At the PBEsol level, Pb2SSeTe2 (space group C2/m) shows a mean density of states in a window of roughly ±0.4 eV centred on E_F of 0.475 states/eV per atom.
According to PBEsol, HgZnTe2 (space group Pm) has a ΔH_f of -0.1 eV/atom.
At the GW (G0W0@PBE) level, indium(I) bromide (space group Cmcm) ([100] axis strained uniaxially by +1%) shows a theoretical minimum direct energy gap of 2.061 eV. Measurements on unstrained InBr (Cmcm) find a smallest direct gap of 2.33 eV (2 K, polarised reflection).
At the r²SCAN+SOC level, Mo5B2Si (space group I4/mcm) (-2.4% biaxial strain in the (001) plane) shows a mean density of states in a window of roughly ±0.4 eV centred on E_F of 0.564 states/eV per atom.
At the PBEsol level, ordered Sc₀.₅In₀.₅N (space group P3m1) (external pressure of 5 GPa) shows a cell length a of 3.515 angstrom, a cell parameter along the c axis of 5.334 angstrom, a mass per unit volume of 5.464 g/cm3, a mean distance to the closest neighbouring atom of 2.090 angstrom and a mean distance between the indium site and the 4 closest atoms of 2.133 angstrom.
At the r²SCAN+D4 level, indium bismuthide (space group Pmmn) (-1% isotropic strain within the (001) plane) shows a total density of states (TDOS) at E_F of 0.386 states/eV per atom.
At the LDA level, Ge4AlInN2 (space group P-6m2) shows a mean atomic volume of 16 Å^3/atom.
According to AM05, MgCu2-type ThRu₂ (-1% isotropic strain within the (001) plane) (remark: doubtful: the average over energy may be far from the value at the Fermi level itself, and can even change the other way) has a mean density of states in a window of roughly ±0.2 eV centred on E_F of 1.215 states/eV per atom.
At the WC level, Mo1 N2 Nb1 (space group P6̄m2) (external pressure of 5 GPa) shows a mean density of states in a window of roughly ±0.2 eV centred on E_F of 0.374 states/eV per atom.
According to LDA, PbSnTe2 (space group P4/mmm) has a K_0 of 49 GPa.
According to PBEsol, ordered Al₀.₇₅In₀.₂₅N (space group Cm) ([010] axis strained uniaxially by +1.5%) (remark: doubtful) has a direction-averaged hole mass m_h (harmonic mean) of 1.341 mₑ.
At the PBE level, ordered CdSe₀.₂₅Te₀.₇₅ (space group P3m1) (+2% isotropic strain within the (0001) plane) shows a perpendicular strain ε_⊥ along the (0001) normal of -1.497 %.